First-principles data

Formula; Space group; Case; Functional; Result; lab value
CuFeSiO4; #43; -; r²SCAN+rVV10; "theoretical density 4.94 g/cm³; signed distance to the hull of all other phases (positive above) 156 meV atom⁻¹; cohesive energy Ec 5.49 eV/atom"; -
KCu3Cl4; #121; -; r²SCAN+rVV10; magnetization M 0.00 Bohr magnetons per atom; -
Sr2Mg(BO3)2; C2/m; -; hybrid DFT (HSE06); calculated band gap 6.52 eV; optical gap = 7.21 eV (single crystal, UV cut-off edge in transmission)
sodium hydroxide; #87; -; DFT (PBE); formation energy per atom -1.30 eV/atom; NaOH (α, Cmcm): formation enthalpy = -426.6 kJ/mol (298 K)
Cs2SCl4; #123; -; DFT (PBE); magnetization M 0.00 Bohr magnetons per atom; -
Yb2PdGe6; Amm2; -; the Hubbard-I limit (on PBEsol, with multiplets scaled to measurement); "valence of the f ion in the Hubbard-I limit 3; energy to transfer an electron from the valence band to the f shell (Hubbard-I) 0.2 eV"; -
dibarium silicide; #62; -; DD-RSH-CAM with spin-orbit coupling; calculated band gap 0.19 eV; -
BeCl2; P-43n; -; r²SCAN0; formation energy per atom -1.66 eV/atom; BeCl2 (α): formation enthalpy = -490.4 kJ/mol, or -1.694 eV/atom (298 K)
TiFeCoGa; #216; -; DFT (PBE); formation energy per atom -0.47 eV/atom; -
Ti2VRu4Si; #123; -; DFT (r2SCAN); atomic volume 13.6 Å³ per atom; -
Ag5AsSe4I2; #38; -; r²SCAN+rVV10; magnetization M 0.00 Bohr magnetons per atom; -
CrRh2O6; #136; -; DFT (r2SCAN); "site magnetic moment (max.) 1.76 μ_B; magnetic polarization J 0.01 T; modulus of the electron spin polarization P(EF) 9 %; energy gain of the FM state over the most stable alternative spin configuration 30 meV per magnetic atom"; -
Bi3Sb2Te4I; R3m; -; r²SCAN+D4; magnetization M 0.00 Bohr magnetons per atom; -
RbCr2F6; #227; -; DFT (PBE); "site magnetic moment (max.) 2.82 μ_B; magnetic polarization J 0.56 T; modulus of the electron spin polarization P(EF) 100 %; energy gain of the FM state over the most stable alternative spin configuration 27 meV per magnetic atom"; -
BaMn2N2; #139; transition: Néel; r²SCAN linear response, Monte Carlo; AFM transition temperature T_N from linear-response Jij 1070 K; -
SrLaF4; #123; -; DFT (r2SCAN); incompressibility 82 GPa; -
CsAuTe; #51; -; DFT (r2SCAN); "theoretical density 6.18 g/cm³; signed distance to the hull of all other phases (positive above) -71 meV atom⁻¹; cohesive energy Ec 2.96 eV/atom"; -
BaMnF3; #221; -; r²SCAN+U; "theoretical density 4.80 g/cm³; signed distance to the hull of all other phases (positive above) 591 meV atom⁻¹; DOS(EF) 0.58 per eV per atom"; -
Mg2Ni4GaBi; #123; -; DFT (r2SCAN); atomic volume 14.0 Å³ per atom; -
LiPF6; P312; -; r²SCAN0; calculated band gap 12.33 eV; -
NbS4; C2/m; -; HSEsol; calculated band gap 1.71 eV; -
Fe3Cr2F15; #15; -; r²SCAN+U fit to orders; "magnon bandwidth from energy mapping 52 meV; Weiss temperature θ from a fit to spin-configuration energies -407 K; spin-wave velocity (total-energy mapping) 10.3 km s⁻¹; Néel temperature in the mean-field approximation from a fit to the energies of magnetic configurations 465 K"; -
Zr2Al; #140; -; DFT (r2SCAN); magnetization M 0.00 Bohr magnetons per atom; -
MnRhZn; #123; -; DFT (r2SCAN); atomic volume 14.0 Å³ per atom; -